First-principles data

rubidium palladium thallium arsenide RbPdTlAs2 (Cmcm, No. 63), temperature: 300
functional: r2SCAN+rVV10
lattice thermal conductivity in its best direction at 300 K by the Boltzmann equation in r2SCAN: 0.53 W/(m K)
mean lattice thermal conductivity with one isotope of each element at 300 K by the Boltzmann equation in r2SCAN: 0.42 W/(m K)
mean width of the phonons, as a share of their frequency, in r2SCAN with dispersion forces at 300 K: 6.6 %
share of the lattice thermal conductivity that is tunnelling between modes in r2SCAN with dispersion forces at 300 K: 25 %
share of the heat-carrying phonons' scattering that is by four-phonon collisions at 300 K by the Boltzmann equation in r2SCAN: 22 %
free path beyond which half of the heat is carried at 300 K by the Boltzmann equation in r2SCAN: 4.3 nm

Ru2P (Fm-3m)
functional: PBEsol
volume: 13.8 Å³/atom
expt.: Ru2P (Pnma): volume = 13.09 Å³/atom (diffraction)

ArZrCl3 (P63/mmc, No. 194), non-spin-polarized
functional: r2SCAN+rVV10
volume: 27.8 Å³/atom

CoTe2 (Pa-3)
functional: r2SCAN
volume: 21.6 Å³/atom
expt.: CoTe2 (Pnnm): volume = 21.60 Å³/atom (diffraction)

CaZr(BO3)2 (R-3)
functional: r2SCAN
mean electron mass: 2.19 m_e

MgSb2I2 (R-3m, No. 166), temperature: 300, bands: hse06, carriers: holes, doping: 19
functional: strained cells' levels (r2SCAN, without spin-orbit coupling)
holes' deformation potential: 3.4 eV

VBaO3F (Pnma, No. 62)
functional: r2SCANh
net moment: 0.00 μB/atom

LiHCl2 (P-421m)
functional: r2SCAN
volume: 19.2 Å³/atom

lutetium ruthenium telluride Lu4RuTe2 (I4/mcm, No. 140)
functional: r2SCAN+rVV10
net moment: 0.00 μB/atom

potassium palladium hydride K3PdH3 (P4/mbm, No. 127)
functional: DD-r2SCANH with spin-orbit coupling
calculated band gap: 3.55 eV

europium tin chloride EuSn2Cl6 (P-62m, No. 189)
functional: r2SCAN+rVV10
volume: 24.1 Å³/atom

BaMo2As2 (Cm)
functional: r2SCAN+rVV10
energy of formation: -0.67 eV/atom

barium lead sulfide Ba3PbS4 (I4/mmm, No. 139)
functional: r2SCAN, averaged at 300 K
mean hole mass: 0.47 mₑ

KAgCO3 (P-6)
functional: HSE06+D3
volume: 15.1 Å³/atom
expt.: KAgCO3 (Ibca): volume = 14.58 Å³/atom (293 K, diffraction)

Tl3TaSe4 (I-43m), temperature: 600, doping: 21
functional: a constant relaxation time in r2SCAN with spin-orbit coupling
Seebeck coefficient with 10²¹ electrons per cm³ at 600 K from the bands alone: -124 μV/K
Seebeck coefficient with 10²¹ holes per cm³ at 600 K from the bands alone: 152 μV/K

Zr2CH2 (P-3m1, No. 164)
functional: r2SCAN+rVV10
energy of formation: -0.93 eV/atom

boron trioxide-I
functional: HSE06
calculated least direct gap: 8.77 eV

CaLu2BiPo2 (P-3m1)
functional: r2SCAN+rVV10
volume: 30.8 Å³/atom

calcium titanium nitride CaTiN2 (P4/nmm, No. 129)
functional: r2SCAN
energy of formation: -1.62 eV/atom

intermetallic La5Y (P63/mmc, No. 194)
functional: r2SCAN
density: 5.94 g/cm³
cohesive energy: 3.94 eV/atom

KBaIr4Sb4 (Cmmm)
functional: r2SCAN+rVV10
net moment: 0.00 μB/atom

tellurium dioxide (P212121, No. 19)
functional: HSE06
band gap by HSE06: 4.26 eV
expt.: TeO2 (P41212): band gap = 3.58 eV (powder, 295 K, diffuse reflectance)

titanium monotelluride (P4/nmm, No. 129)
functional: anisotropic Eliashberg theory in PBEsol
superconducting temperature by anisotropic Eliashberg theory: 0.9 K

Sn3PO4F3 (R3, No. 146)
functional: the Bethe-Salpeter equation (on r2SCAN's bands)
total oscillator strength of the first bright exciton: 6.01 per nm³
height of the lowest singlet exciton above the lowest triplet: 848.8 meV
best-polarised oscillator strength of the first bright exciton: 9.0 per nm³
binding energy of the lowest singlet exciton by the Bethe-Salpeter equation: 0.841 eV
height of the first bright exciton above the lowest singlet: 0.000 meV

Cu2CdSiTe4 (Pmm2)
functional: r2SCAN+rVV10
density: 5.82 g/cm³
energy above competing phases: 49 meV/atom
cohesive energy: 3.22 eV/atom
states at Fermi level: 0.12 per eV per atom
expt.: Cu2CdSiTe4 (tetragonal, I-42m): density = 5.8811 g/cm³ (calculated from X-ray cell)

huntite-type yttrium gallium borate
functional: r2SCAN
volume: 9.6 Å³/atom

intermetallic BaPtSn2Bi (I4mm, No. 107)
functional: LDA
net moment: 0.00 μB/atom

SbI3Cl8 (P-1, No. 2)
functional: r2SCAN+rVV10
mean electron mass: 2.89 m_e

sodium calcium tantalum sulfide NaCaTaS4 (Pnma, No. 62)
functional: r2SCAN+rVV10 with independent particles and HSE06's gap, at 589 nm
birefringence at 589 nm, if that lies below the direct gap: 0.115
refractive index at 589 nm, if that lies below the direct gap: 2.26

intermetallic HfNiGa (P-62m, No. 189)
functional: r2SCAN
volume: 15.2 Å³/atom

Ca2GaAlSi2 (P-6m2)
functional: r2SCAN+rVV10
volume: 21.7 Å³/atom

VNa2O2N (Pna21, No. 33)
functional: HSE06
calculated band gap: 3.85 eV